First-principles data

According to LAK, the (100) facet of stishovite (silicon(IV) oxide) (t$_{film}$ = 12.6 Å) (remark: doubtful: it includes the strain energy of another functional's geometry) has a surface energy per unit area of 1.27 J m⁻². In experiments on SiO2 (amorphous), the mean surface energy is 0.26 J/m² (siloxane (Si-O-Si) surface).
According to SevenNet-l3i5 (machine-learned potential), wurtzite gallium monophosphide has a cell volume per atom of 20.9 A^3/atom. When GaP (F-43m) is measured, the volume is 20.24 Å³/atom (diffraction).
At the HSE level, the (001) facet of KSbO$_2$ [C2/c, no. 15] (t$_{film}$ = 11.5 Å) shows a theoretical VBM–CBM gap of 2.86 eV.
According to PBEsol+D3(BJ), I on the Br site in ordered CsCl$_{0.5}$Br$_{0.5}$ [R-3m, no. 166] (1/7 substitution) (remark: doubtful: it includes the strain energy of another functional's geometry) has an energy of substitution of 0.46 eV.
At the SevenNet-l3i5 (machine-learned potential) level, Ta$_3$Co$_3$Ge$_2$Si [P-62m, no. 189] shows a bulk modulus K of 205 GPa.
According to GGA-PBE, Ba$_4$AlFeNb$_2$O$_{12}$ [Amm2, no. 38] has an electron band mass of 0.65 m_e.
At the GGA-PBEsol level, a neutral missing Ga atom in a sheet of gallium monoselenide (GaSe) (cell size N$_{atoms}$ = 36) shows a thickness between the outermost atoms of 5.056 Å, a mean outward displacement of first-shell atoms from the defect site of -0.659 Å and a max. displacement of host atoms of 1.183 Å.
According to GGA-PBEsol, the (100) facet of C54 titanium disilicide [Fddd, no. 70] (t$_{film}$ = 3.6 Å) has a surface energy per unit area of 2.18 J m⁻².
According to PET-OMat-S (machine-learned potential), rocksalt hafnium(III) nitride [Fm-3m, no. 225] has a G$_{VRH}$ of 135.1 GPa, a Hill-averaged Young's modulus of 344.3 GPa, a c$_{11}$ of 521.8 GPa, a c$_{12}$ of 120.9 GPa, a c$_{44}$ of 103.2 GPa and a Poisson's ratio (Hill) of 0.275. In experiments on it, the shear modulus is 141 GPa (isotropic average), the Young's modulus is 498 GPa (rock salt, orientation average from single-crystal elastic constants), the C11 is 679 GPa (295 K, neutron scattering), the C12 is 119 GPa (rock salt), the C44 is 150 GPa (rock salt) and the Poisson's ratio is 0.28 (sound velocity).
At the HSE level, the (11-20) surface of Zn5S3Se2 [R3m] (7.6 Å film) shows an ionisation energy of 6.54 eV.
At the LDA level, a neutral missing Cu atom in CuAl$_3$ intermetallic [P4/mmm, no. 123] (Cu-rich environment, 32 atoms per supercell) (remark: doubtful: it includes the strain energy of another functional's geometry) shows an E$_{form}$ of 0.96 eV.
According to TPSS, Li$_3$NbTe$_2$S$_2$ [Cmm2, no. 35] has a reciprocal of the direction-averaged inverse hole effective mass of 1.288 m_e and a mixing energy relative to Li$_3$NbS$_4$ and Li$_3$NbTe$_4$ in the P-43m structure of -5.790 meV per atom.
At the GGA-PBE level, Bi on the Hf site in hafnon (hafnium(IV) silicate) (1/6 substitution) shows a lattice parameter along the a axis of 6.679 Å, a c of 6.054 Å, a mean dopant-site bond length (CN = 8) of 2.312 Å and a per-atom volume change ΔV/V$_0$ of 2.560 %.
According to PET-OMat-S (machine-learned potential), the (11-20) surface of ZnSiP2 [P3m1] (3.8 Å film) has a surface energy per unit area of 0.43 J m⁻².
According to optB88-vdW, the titanium tin oxide TiSn$_3$O$_8$ [P3m1, no. 156] has an electron band mass of 0.47 m_e.
At the GLLB-SC level, CaHfO2F2 [R3m] shows a theoretical VBM–CBM gap of 7.74 eV.
According to GGA-PBEsol, As on the Te site in Te$_2$S [C2, no. 5] (1/16 substitution) has a lattice parameter along the a axis of 7.012 Å, a unit cell dimension b of 4.198 Å, a c of 5.428 Å, a d$_{avg}$ (doped site to nearest atom) of 2.320 Å and a per-atom volume change ΔV/V$_0$ of -2.563 %.
According to LDA, a neutral missing Pt atom in LiCdPtSn intermetallic [F-43m, no. 216] (32-site supercell, all Δμ = 0 relative to the elemental phases) (remark: doubtful: it includes the strain energy of another functional's geometry) has an E$_{form}$ of 2.02 eV.
According to HSE06@PBE, the (110) surface of Na2S [Fm-3m] (11.3 Å film) has an electron affinity (EA) of 2.06 eV.
At the GGA-PBEsol level, a neutral native O interstitial in ordered Sn$_{0.75}$Ge$_{0.25}$O$_2$ [Immm, no. 71] (cell size N$_{atoms}$ = 24) shows a max. displacement of host atoms of 0.705 Å.
At the GGA-PBE level, the (001) facet of bcc quicksilver (t$_{film}$ = 5.7 Å) shows an ionisation energy of 5.48 eV.
At the GFN1-xTB (tight binding) level, Sb substituting for Sn in SnGe7 [Amm2] (1 in 4) shows an electronic density of states near the Fermi level (within about 0.4 eV) of 0.136 states/eV per atom.
At the GGA-PBEsol level, the titanium niobium carbide TiNbC$_2$ [R-3m, no. 166] shows a formation enthalpy of -0.81 eV atom⁻¹.
According to revTPSS, the (11-20) facet of PbSnSTe [R3m, no. 160] (t$_{film}$ = 8.8 Å) has a theoretical VBM–CBM gap of 1.02 eV.